Computed values

formula, symmetry, system, functional, remark, result, experimental value
NaCoOTe, "R3m, no. 160", "(11-20)-oriented surface, slab thickness = 9.8 Å", DFT-r2SCAN, "doubtful: the cells may differ in a second way, such as a distortion that only some of them made, so their differences needn't come from the stated change", E_vac − E_VBM 4.05 eV, -
aluminum oxychloride, "Pmmn, no. 59", "2D slab, 1-layer", PBE+D3(BJ), -, CBM depth below vacuum 2.02 eV, -
Al2GaPAs2, "Imm2, no. 44", "(100)-oriented surface, slab thickness = 7.9 Å", DFT-PBEsol, -, CBM depth below vacuum 4.29 eV, -
Ge2SbAlTe5, "P3m1, no. 156", "P replacing Te (next to 6 Ge), 1 of 20 replaced", rev-vdW-DF2, -, lattice parameter a 4.158 Å; lattice constant c 16.73 Å; ⟨d⟩ from the doped site to its 6 NNs 2.723 Å; relative change in volume per atom -2.561 %, -
vanadium monoboride, -, "slab model of the (001) surface, thickness ≈ 9 Å", DFT-PBE, -, WF 3.92 eV, -
rhombohedral lithium niobate, "R3c, no. 161", "(11-20)-oriented surface, slab thickness = 5.1 Å", DFT-PBE, -, calculated VBM–CBM gap 3.61 eV, "bulk LiNbO3 (trigonal, R3c): band gap 4.2 eV (single crystal)"
4H-Cu, P63/mmc, "(0001) surface, 18.7 Å film", DFT-PBE, -, calculated VBM–CBM gap 0.00 eV, "bulk Cu (Fm-3m): band gap 0 eV (a metal, no gap)"
Zn3SO2, "Cmc2_1, no. 36", -, DFT-PBEsol, -, heat of formation -1.22 eV atom⁻¹, -
CoNiGeSi, "P2_1/m, no. 11", -, DFT-PBE, doubtful: it includes the strain energy of another functional's geometry, heat of formation -0.32 eV atom⁻¹, -
B2 CoAl, Pm-3m, "Ni substituting for Co, 25% Ni", PW91, -, DOS within ~0.4 eV of EF 0.517 states/eV per atom; spin polarisation of the electronic states near the Fermi level 15.86 %; net spin magnetization integrated over the cell 0.783 μB; highest spin magnetic moment among all atomic sites 0.263 μB, -
fcc titanium, -, "(001)-oriented surface, slab thickness = 6.2 Å", DFT-r2SCAN, -, DOS within ~0.2 eV of EF 2.200 states/eV per atom, -
α-quartz silica, "P3_121, no. 152", -, DFT-PBE, -, V/N 13.4 Å³ per atom, volume 12.57 Å³/atom (diffraction)
1T-PtSSe, -, "Cl replacing S, 16.7% Cl substitution", rev-vdW-DF2, doubtful, DOS within ~0.4 eV of EF 0.283 states/eV per atom, -
Zr2CN, "Pmmm, no. 47", "B replacing N, biaxially strained by +3% in the (100) plane ({110} in cubic notation), substituted fraction 1/8", DFT-PBEsol, -, DOS within ~0.4 eV of EF 0.234 states/eV per atom, -
cubic lanthanum trihydride, -, "(110)-oriented surface, slab thickness = 7.9 Å", PET-OMAD-S (machine-learned potential), -, γ_surf -0.51 J/m^2, -
Pb3SnO4, "Pm, no. 6", "2D slab, layer count 2", PBE0@PBE, -, calculated VBM–CBM gap 3.20 eV, -